DFT results

MnSrP2 (#139), under 1.5 GPa pressure by DFT (PBEsol) → density ρ 4.669 g cm⁻³, average nearest-neighbor distance 2.547 angstrom, mean distance between the P site and its first-shell neighbors 2.636 angstrom
CsCl-type MgO, under 4 GPa pressure by MACE-MPA-0 (machine-learned potential) → V/N 8.9 Å³ per atom [experiment: MgO (Fm-3m) at ambient pressure: volume 9.28 Å³/atom (77 K, diffraction)]
RuCoNi2 (Imm2) by r2SCAN meta-GGA (remark: doubtful: it includes the strain energy of another functional's geometry) → ΔH_f 0.12 eV/atom
C18H16S2 (#14), under 3 GPa pressure by r2SCAN+D3(BJ) (remark: without LO-TO splitting) → highest-frequency Γ mode without LO–TO splitting 3238 cm⁻¹
monoclinic Ga2S3 (#9), +2.4% equibiaxial strain in (001) by HSE06 hybrid DFT → calculated bandgap 2.95 eV [experiment: unstrained Ga2S3 (monoclinic, Cc): band gap 3.05 eV (single crystal, 300 K, thermoreflectance)]
Ti2CoS4 (#12) by BEEF-vdW → ΔH_f -1.16 eV/atom
CO2-I, under 1 GPa pressure by HSE06+D3 (remark: without LO-TO splitting) → highest-frequency Γ mode without LO–TO splitting 2461 cm⁻¹ [experiment: CO2 (alpha-CO2 (cubic), Pa-3): highest zone-centre phonon 2344 cm⁻¹ (film, 65 K, infrared transmission spectroscopy)]
ZnCd5SSe5 (#156), -1% equibiaxial strain in (0001) by HSE06 hybrid DFT → cell parameter a 4.215 angstrom, c-axis lattice parameter 21.18 angstrom, density ρ 5.373 g cm⁻³, average nearest-neighbor distance 2.584 angstrom, shortest S nearest-neighbour distance 2.510 angstrom, longest S–X distance (X = first-shell neighbor) 2.547 angstrom
C2H4FNS (#2) by r2SCAN meta-GGA → calculated minimum vertical band gap 3.255 eV
ZrBaO3 (#11), at the lattice parameters of BaTiO3 by HSE06 hybrid DFT → calculated minimum vertical band gap 4.812 eV [experiment: unstrained ZrBaO3 (cubic perovskite, Pm-3m): smallest direct gap 5.3 eV (Γ-Γ)]
A15 AuV3 (#223) by PBEsol+SOC → density of electronic states g(E) within roughly 0.2 eV on either side of the Fermi level 1.780 states/eV per atom
SnGeSe2 (#47) by r2SCAN meta-GGA → density ρ 5.846 g cm⁻³, average nearest-neighbor distance 2.915 angstrom
C8H8N18O8 (#2), +1% equibiaxial strain in (001) by rVV10 → calculated minimum vertical band gap 1.479 eV
Ga2CuHf6 (#189) by HSE06 hybrid DFT (remark: doubtful: it includes the strain energy of another functional's geometry) → ΔH_f -0.30 eV/atom
Ba2GdSbO6 (Fm-3m) by DFT (PBEsol) → average electron effective mass 0.36 mₑ
Al2In4Y3 (#12) by HSE06 hybrid DFT → V/N 23.7 Å³ per atom
Al4Se4BrClI2 (#1) by r2SCAN+D3(BJ) → ΔH_f -1.14 eV/atom
C26H12S8 (#2), under 2 GPa pressure by r2SCAN+D3(BJ) (remark: doubtful) → direction-averaged hole mass m_h (harmonic mean) 0.816 mₑ
In4CuNi7 (#187) by r2SCAN meta-GGA → density of electronic states g(E) within roughly 0.4 eV on either side of the Fermi level 0.663 states/eV per atom
Ga2Ru8TaZr5 (#10), +0.8% equibiaxial strain in (100) by DFT (PBEsol) → V/N 16.0 Å³ per atom
Ga2Ni3Mn (#164), up-up-down spin configuration by r2SCAN meta-GGA → density of electronic states g(E) within roughly 0.4 eV on either side of the Fermi level 0.543 states/eV per atom, spin polarisation of the electronic states near the Fermi level -10.38 %, max. atomic spin moment m_s 3.786 μ_B
Ir3Co (#221) by PET-OMat-S (machine-learned potential) → V/N 13.6 Å³ per atom
TiAl2SrO6 (#155) by r2SCAN meta-GGA → ΔH_f -3.12 eV/atom
Bi5As4Te (Immm) by r2SCAN meta-GGA → longest Te–X distance (X = first-shell neighbor) 3.296 angstrom
Cu2PbSeS2 (Cc) by r2SCAN meta-GGA → lowest zone-centre optic mode frequency (negative when imaginary) 38.25 cm⁻¹
ZnAs2 (Pa-3) by HSE06 hybrid DFT (remark: doubtful: it includes the strain energy of another functional's geometry) → ΔH_f 0.16 eV/atom [experiment: ZnAs2 (P21/c): formation enthalpy -73.61 kJ/mol, or -0.2543 eV/atom (emf of a molten-salt cell)]
InZn2La (#51) by r2SCAN meta-GGA → density of electronic states g(E) within roughly 0.2 eV on either side of the Fermi level 0.353 states/eV per atom, total energy with respect to the Cmcm structure 35.79 meV per atom
SrPbZn2O2S2 (P3m1), -2.4% uniaxial strain along [11-20] by r2SCAN+rVV10 → average transverse strain 0.806 %
ZrAl4GeS10 (#38), biaxially strained by +1% in the (100) plane, cell otherwise fixed by HSE06 hybrid DFT → calculated minimum vertical band gap 1.608 eV
YAP (AlYO3), biaxially strained by +3% in the (100) plane, cell otherwise fixed by LAK → direction-averaged hole mass m_h (harmonic mean) 1.063 mₑ
C4H6N4O3Se2 (#2) by rVV10 → calculated bandgap 2.98 eV
Si3Ge7 (I-4m2), +1.6% uniaxial strain along [100] by DFT (PBEsol) → E(ε) − E(0) 2.207 meV per atom, uniaxial tensile stress (negative in compression) 2.090 GPa